Calculated properties

Q: What does PET-OMAD-S (machine-learned potential) give for orthorhombic InI in Cmcm (remark: without LO-TO splitting)?
A: The highest phonon wavenumber at q = 0 (without LO–TO splitting) is 88 cm⁻¹.

Q: What does DFT (LDA) give for cubic PtRh3 in Pm-3m?
A: The mean density of states in a window of roughly ±0.4 eV centred on EF is 1.482 states/eV per atom.

Task: estimate the DFT (LDA) result for rhombohedral LiNCO in R3m.
Answer: electron effective mass 0.66 m0

Q: What does DFT-PBEsol give for alpha-Sn in Fd-3m (+1.2% biaxial strain in the (111) plane)?
A: The average volume per atom is 35.5 Å3/atom.
Measurements on unstrained Sn (Fd-3m) find a volume of 34.19 Å³/atom (diffraction).